rock-salt PbSe in Fm-3m | GGA-PBE | cell volume per atom: 30 Å^3/atom; vs observed: volume = 28.67 Å³/atom (298 K, diffraction)
Gd5Fe4Ni2In11 in #65 | PBE+U | cell volume per atom: 21 Å^3/atom
ordered Hf0.5Ti0.5N in #187 | PW91 | cell volume per atom: 11 Å^3/atom
ordered Ga0.2Al0.8P0.4Sb0.6 in #160, (10-10) biaxial strain, ε = -2.25% | LDA | cell volume per atom: 24 Å^3/atom
Al4ZrC4 in P-3m1, at 12 GPa | MACE-MPA-0 (machine-learned potential) | cell volume per atom: 11 Å^3/atom
BeHgZn2Te4 in #25, 29% unlike-species pairs, Pmm2 ordering | GGA-PBEsol | cell volume per atom: 28 Å^3/atom
Nb2AsP in Cm, +2% uniaxial strain along [100] | GGA-PBE | cell volume per atom: 17 Å^3/atom
ordered GeS0.5Se0.25Te0.25 in #6 | r2SCAN+rVV10 | cell volume per atom: 24 Å^3/atom
Al2PAs in P3m1, +1.5% uniaxial strain along [11-20] | PET-OMat-S (machine-learned potential) | cell volume per atom: 22 Å^3/atom
HfZrTi2Se8 in Pmm2 | GFN1-xTB (tight binding) | cell volume per atom: 24 Å^3/atom
Ca3Ga8 in #71 | GGA-PBEsol | cell volume per atom: 21 Å^3/atom
rhombohedral Al4C3 in #166 | CHGNet 0.3.0 (machine-learned potential) | cell volume per atom: 12 Å^3/atom; vs observed: volume = 11.42 Å³/atom (diffraction)
cubic HfO2 in #225 | SCAN | cell volume per atom: 11 Å^3/atom; vs observed: volume = 11.15 Å³/atom (diffraction)
Ba3P2O8 in R-3m | GGA-PBEsol | cell volume per atom: 15 Å^3/atom; vs observed: volume = 14.63 Å³/atom (300 K, diffraction)
La2ScBiO6 in #146 | SevenNet-0 (machine-learned potential) | cell volume per atom: 16 Å^3/atom
IrCo3Si4 in R3, -1% biaxial strain in the (0001) plane | MACE-MPA-0 (machine-learned potential) | cell volume per atom: 11 Å^3/atom
InBSb2 in #160, external pressure of 2 GPa | GGA-PBEsol | cell volume per atom: 23 Å^3/atom
La2AlNiO6 in P4/mmm, -1% biaxial strain in the (001) plane | GGA-PBEsol | cell volume per atom: 11 Å^3/atom
Ga5AlSb6 in #156 | GGA-PBE | cell volume per atom: 30 Å^3/atom
Pb3SeTe2 in #164 | optB88-vdW | cell volume per atom: 33 Å^3/atom
TaMoSe2Te2 in #187, (0001) biaxial strain, ε = +1.2% | rev-vdW-DF2 | cell volume per atom: 24 Å^3/atom
C2Si3 in #44 | MACE-MPA-0 (machine-learned potential) | cell volume per atom: 12 Å^3/atom
Ba2ZrSnO6 in #123 | GGA-PBE | cell volume per atom: 15 Å^3/atom
Li2SrSiO4 in #152 | PET-OMat-S (machine-learned potential) | cell volume per atom: 12 Å^3/atom